Calculated properties

1. AgHgGaTe3 (silver mercury gallium telluride) (space group C2221): HSE06+D3 theoretical minimum vertical gap between the valence and conduction bands 0.91 eV, ρ 6.87 g cm⁻³, formation energy ΔE_cp relative to the most competing phases 5 meV atom⁻¹
2. intermetallic SrSn2 (space group R-3m): anisotropic Eliashberg theory in PBEsol superconducting critical temperature T_c (anisotropic Migdal–Eliashberg) 0.0 K
3. Ba4SbTe2F7 (space group R3m): HSE06+D3 theoretical minimum vertical gap between the valence and conduction bands 1.87 eV, ρ 5.49 g cm⁻³, formation energy ΔE_cp relative to the most competing phases 43 meV atom⁻¹
4. CsSbO2 (space group C2/c): DFT-r2SCAN ρ 4.91 g cm⁻³
5. Nb2In7C (niobium indium carbide) (space group R-3m), wavelength: 633, thickness: 10: DFT-PBEsol smallest principal plasma frequency ħω_p 3.40 eV, principal plasma energy ratio ħω_p,mid/ħω_p,max 1, R(633 nm) 79 %, −ε_1/ε_2 at 633 nm 0.95, color coordinate L* 91, red–green coordinate a* 1
6. ordered Sr0.5Ca0.5S2 (space group I422): HSE06+D3 atomic volume 21.4 Å³ per atom
7. ordered Ta0.5Nb0.5Se2S (space group Pm): r²SCAN+rVV10, from the Fermi surface average plasma frequency 4.82 eV
8. rock salt gallium monotelluride (space group Fm-3m): DFT-r2SCAN E_f -0.21 eV/atom; vs measured: GaTe (C2/m): formation enthalpy = -78 kJ/mol (298 K, calorimetry)
9. CaOsB (calcium osmium boride) (space group P4/nmm): isotropic Eliashberg theory in PBEsol T_c (isotropic Migdal–Eliashberg) 0.4 K
10. TaBeB (space group Pmmm): DFT-r2SCAN E_f -0.67 eV/atom
11. PtZnAs (platinum zinc arsenide) (space group F-43m): DFT-r2SCAN ρ 10.53 g cm⁻³, formation energy ΔE_cp relative to the most competing phases 178 meV atom⁻¹, cohesive energy E_c 3.71 eV/atom, total DOS at the Fermi energy 0.38 per eV per atom
12. Rb2PdO2 (space group Immm): DFT-r2SCAN magnetic moment 0.00 μB/atom
13. YBi2S4Br (space group C2/m): r²SCAN+rVV10 atomic volume 24.9 Å³ per atom
14. NH4GaBr4 (space group I41/a): HSE06+D3 E_f -0.76 eV/atom
15. CaLaO(BO3) (space group P-62m): DFT-r2SCAN magnetic moment 0.00 μB/atom
16. Cs3Au3Sb2 (cesium gold antimonide) (space group R-3m): r²SCAN+rVV10 theoretical E_P at the smallest direct gap 1.19 eV, theoretical offset of the absorption edge above E_g 0.19 eV
17. KTlO2 (space group R-3m): r²SCAN+rVV10 magnetic moment 0.00 μB/atom
18. potassium hexabromoselenate(IV) (space group Fm-3m): DFT-r2SCAN atomic volume 32.2 Å³ per atom; vs measured: volume = 30.91 Å³/atom (diffraction)
19. Lu5Ni2Sb (lutetium nickel antimonide) (space group I4/mcm): r²SCAN+rVV10 ρ 10.50 g cm⁻³, formation energy ΔE_cp relative to the most competing phases -2 meV atom⁻¹, cohesive energy E_c 5.02 eV/atom, total DOS at the Fermi energy 0.72 per eV per atom
20. Ca3Ga2P4 (calcium gallium phosphide) (space group C2/c): DFT-r2SCAN E_f -1.05 eV/atom
21. K3Ag3As2 (potassium silver arsenide) (space group R-3m): r²SCAN+rVV10 magnetic moment 0.00 μB/atom
22. BaTiOF4 (space group Pca21): DFT-r2SCAN magnetic moment 0.00 μB/atom
23. PbLa2S4 (lead lanthanum sulfide) (space group Pnma): r²SCAN+rVV10 theoretical minimum vertical gap between the valence and conduction bands 2.62 eV
24. CaB2C2 (space group I4/mcm): DFT-HSE06 magnetic moment 0.00 μB/atom